Computed values

At the PBE level, tantalum pentoxide (Cmmm, no. 65) shows a mean atomic volume of 14.1 Å³/atom. Measurements on Ta2O5 (Pmmm) find a volume of 12.73 Å³/atom (diffraction).
According to r2SCAN, cementite-type tricobalt carbide (-3.6% strain applied along the [100] axis) has a near-Fermi-level density of states (DOS, window half-width ≈ 0.4 eV) of 0.826 states/eV per atom, a degree of spin polarisation around E_F of -61.12 % and a maximum local spin moment of 1.312 μ_B.